compound & space group & system & functional & volume [Å^3/atom] & measured \\
\hline
InAlO$_3$ & R32 & +1.5% axial strain in the [0001] direction & optB88-vdW & 11.1 & - \\
NbVCo & Amm2 & - & PBE & 14.0 & - \\
In$_4$PAs$_3$ & I$\bar{4}$2m & - & GFN1-xTB (tight binding) & 27.7 & - \\
orthorhombic tridymite (SiO$_2$) & C222$_1$ & -0.75% axial strain in the [100] direction & PBEsol+D3 & 13.2 & unstrained SiO2 (C2221): volume 15.08 Å³/atom (diffraction) \\
alpha-AgF$_2$ & Pbca & - & rev-vdW-DF2 & 14.1 & volume 13.59 Å³/atom (diffraction) \\
PbRb$_{2}$PBr & Cmmm & - & SCAN & 38.5 & - \\
TaCuS$_2$ & P6$_3$mc & (0001)-plane biaxial strain: +1.5% & PET-OMAD-S (machine-learned potential) & 16.1 & - \\
BeZnSeTe & P3m1 & (0001)-plane biaxial strain: -0.75% & PET-OMat-S (machine-learned potential) & 22.9 & - \\
IrFe & R$\bar{3}$m & - & SevenNet-0 (machine-learned potential) & 12.7 & - \\
In$_3$AsSb$_2$ & Imm2 & at 4 GPa & r2SCAN & 30.6 & - \\
ThZr$_2$O$_6$ & C2/m & - & r2SCAN & 14.7 & - \\
ordered ZnS$_{0.25}$Se$_{0.25}$Te$_{0.5}$ & Pm & under an applied pressure of 1.5 GPa & Stillinger-Weber (force field) & 24.4 & - \\
CsRbTiCl6 & F-43m & - & PBEsol & 28.1 & - \\
In$_3$GaTeSe$_3$ & Cm & +2% axial strain in the [001] direction & PET-MAD-S 1.6+D3(BJ) (machine-learned potential) & 29.9 & - \\
Y$_4$S$_3$Te$_3$ & R3m & - & PBE+D3(BJ) & 27.8 & - \\
Nd$_2$CuO$_4$ & I4/mmm & - & MACE-MPA-0 (machine-learned potential) & 13.9 & volume 13.45 Å³/atom (20 K, diffraction) \\
ZnFeO$_2$ & P4/mmm & - & LDA & 9.5 & - \\
PtCoNiSi6 & I4mm & - & BLYP & 15.1 & - \\
Ba$_2$SrTi$_3$O$_9$ & Cmmm & (001)-plane biaxial strain: +1% & PBEsol & 12.5 & - \\
BiSbSe$_4$ & Cmcm & - & PBE & 37.4 & - \\
HfTi$_2$W$_3$N$_6$ & P3m1 & - & PBEsol & 10.0 & - \\
Ta$_2$Mo$_4$CN$_5$ & P3m1 & (0001)-plane biaxial strain: +2% & MACE-MPA-0 (machine-learned potential) & 10.7 & - \\
hexagonal Ni$_2$In & - & - & PBE & 14.2 & volume 13.56 Å³/atom (diffraction) \\
PtSi & P6$_3$mc & - & PBE & 19.5 & PtSi (Pnma): volume 14.79 Å³/atom (diffraction) \\
LaAg & Pm$\bar{3}$m & - & PBE & 28.1 & volume 26.58 Å³/atom (diffraction) \\
TaReSi & Ima2 & - & PET-MAD-S 1.6 (machine-learned potential) & 14.8 & - \\
TiPdNi2Si4 & Pm & -1% biaxial strain in the (001) plane & revPBE & 13.9 & - \\
AuHgPb8 & C222 & -1.5% biaxial strain in the (010) plane & MACE-MPA-0 (machine-learned potential) & 31.0 & - \\
HfZr3O8 & P1 & -1.5% biaxial strain in the (001) plane & MACE-MPA-0+D3(BJ) (machine-learned potential) & 11.8 & - \\
ZrSiO4 & F-43m & - & MACE-MPA-0+D3(BJ) (machine-learned potential) & 24.0 & ZrSiO4 (I41/amd): volume 10.91 Å³/atom (diffraction) \\
Pt$_2$CuAl & P4/mmm & +1.5% axial strain in the [110] direction & PBEsol & 13.7 & - \\
VGe$_2$Sb & R3m & (0001)-plane biaxial strain: +3.6% & PBE & 21.5 & - \\